Calculated properties

Within PBE, Co4 Pb1 Pd8 Sb3 in Pmm2 is found to have a lattice constant a of 5.741 Å, a lattice constant b of 9.104 Å and a lattice constant c of 4.876 Å.
Al2 Co6 Fe3 In1 in Immm (-2.4% biaxial strain in the (001) plane) was studied in PBEsol (remark: doubtful), where its energy relative to the unstrained cell equals 18.66 meV/atom.
C1 N2 Ta3 in Amm2 was studied in PBEsol, where its density of states within about 0.4 eV of the Fermi level equals 0.252 states/eV per atom.
I2 Lu1 Nb1 P2 in Pm (+4.5% biaxial strain in the (100) plane, other dimensions held) was studied in LDA (remark: doubtful), where its hole mass (harmonic mean over directions) equals 1.982 m_e.
Within PBE, Bi1 Cu2 Sn1 in P-6m2 (remark: doubtful) is found to have a mean Fermi velocity of 8.453 10⁵ m/s.
Within GLLB-SC, anatase HfO2 in I41/amd is found to have a calculated smallest direct gap of 7.841 eV. Experiment gives HfO2 (monoclinic, P21/c) a smallest direct gap of 5.61 eV (powder, 300 K, diffuse reflectance).
Within PBE, Ga1 N3 Sc2 in P-3m1 is found to have a density of 5.124 g/cm³, a mean distance to the nearest neighbour of 2.206 Å, a lattice constant a of 3.156 Å, a lattice constant c of 7.575 Å and a mean distance from the Ga site to its 6 nearest neighbours of 2.181 Å.
BaBiO3 in Pm-3m (started as Pm-3m) was studied in MACE-MPA-0 (machine-learned potential), where its formation energy equals -1.96 eV per atom.
covellite CuS was studied in PBE, where its density of states within about 0.4 eV of the Fermi level equals 0.327 states/eV per atom.
Within PBE, CsRbHfF6 in P3m1 (+1% uniaxial strain along [11-20]) is found to have a mean transverse strain of -0.311 %.
GeSc2S2Te2 in R3m was studied in LDA (remark: doubtful: it includes the strain energy of another functional's geometry), where its formation energy equals -0.57 eV per atom.
Cu1 Fe2 Pd1 in P3m1 was studied in PET-OMat-S (machine-learned potential), where its formation energy equals 0.09 eV per atom.
Within optB88-vdW+U, cubic Rb2MnF6 (-1.6% biaxial strain in the (111) plane) is found to have a net magnetic moment of 0.33 μB per atom.
Within HSE06, O9 Pb3 Sn2 Zr1 in Cmmm is found to have a calculated band gap of 3.79 eV.
Pd4 S5 Se3 in R3 (+3% biaxial strain in the (10-10) plane) was studied in PBEsol, where its energy relative to the unstrained cell equals 10.50 meV/atom and its mean in-plane stress, positive in tension equals 3.303 GPa.
Within LDA, Ge8 Lu4 Pd1 in Pmm2 (at 10 GPa) is found to have a volume of 17.2 Å³ per atom.
Within PBEsol, GaAl4Sb5 in Imm2 (+2% uniaxial strain along [010], other dimensions held) is found to have a hole mass (harmonic mean over directions) of 0.134 m_e, an energy relative to the unstrained cell of 3.394 meV/atom and a uniaxial stress, positive in tension of 1.861 GPa.
Ge1 Mo2 Pb1 Te6 in R3 (+2% biaxial strain in the (0001) plane) was studied in rev-vdW-DF2, where its strain normal to the (0001) plane equals -2.806 %.
Within PBE, 24R-ZnS is found to have a hole mass (harmonic mean over directions) of 0.394 m_e. In experiments on ZnS (phase not stated), the hole mass is 0.57 m_e (average weighted mass).
Within PBE, Al1 In1 N4 Sc2 in Cm (at 5 GPa) (remark: without LO-TO splitting) is found to have a highest zone-center phonon frequency of 649 cm⁻¹.
Within PBEsol, Bi4 I1 O4 P1 in C2/m (+1.5% biaxial strain in the (001) plane, other dimensions held) (remark: doubtful: the gap is so narrow that the bands may be inverted) is found to have a mean electron effective mass of 0.13 electron masses.
Within PBE, Na4 S4 Sn1 in P-421c is found to have a mean electron effective mass of 0.32 electron masses.
rock-salt MgS in Fm-3m (-1.5% biaxial strain in the (001) plane) was studied in PBE, where its calculated band gap equals 2.69 eV.
Within PW91, Al1 Cu9 Ir1 Pt1 in Imm2 (-1.5% biaxial strain in the (001) plane) is found to have a density of states within about 0.4 eV of the Fermi level of 0.376 states/eV per atom.
Al1 N1 O4 in P3221 was studied in mBJ (remark: doubtful), where its hole mass (harmonic mean over directions) equals 7.888 m_e.
Within PBEsol, rutile SnO2 is found to have a shear modulus (Hill average) of 87.76 GPa, a Young's modulus (Hill average) of 228.2 GPa, an elastic constant C11 of 228.6 GPa, an elastic constant C12 of 161.2 GPa, an elastic constant C13 of 142.7 GPa and an elastic constant C33 of 402.5 GPa. Measurements on SnO2 (P42/mnm) find a shear modulus of 101.8 GPa (single crystal, average of measured elastic constants), a Young's modulus of 263 GPa (298 K), a C11 of 261.7 GPa (single crystal), a C12 of 177.2 GPa (single crystal), a C13 of 155.5 GPa (single crystal) and a C33 of 449 GPa (single crystal, ultrasonic pulse superposition).
Within r2SCAN, InGa3Al2N6 in Cm (-1% uniaxial strain along [010]) is found to have a mean electron effective mass of 0.22 electron masses.
Co2 Ni3 Si10 in C2/m (-2% biaxial strain in the (001) plane) was studied in PBE, where its density of states within about 0.4 eV of the Fermi level equals 0.176 states/eV per atom, its energy relative to the unstrained cell equals 9.155 meV/atom and its mean in-plane stress, positive in tension equals -5.705 GPa.
As1 Cu1 F4 in R-3m (on the lattice of CuSbF4) was studied in r2SCAN (remark: doubtful), where its hole mass (harmonic mean over directions) equals 6.722 m_e.
Within GFN1-xTB (tight binding), TaSi3C4 in P3m1 (+3% uniaxial strain along [11-20]) is found to have a density of states within about 0.4 eV of the Fermi level of 0.260 states/eV per atom.
Within PBEsol, a nanosheet of O4 Sn3 Sr1 (remark: doubtful) is found to have an ionization potential of 3.27 eV.
Within PBEsol, Co3 Cu3 Sn2 in R-3m is found to have a lattice constant a of 4.173 Å, a lattice constant c of 20.86 Å, a density of 9.576 g/cm³ and a mean distance to the nearest neighbour of 2.522 Å.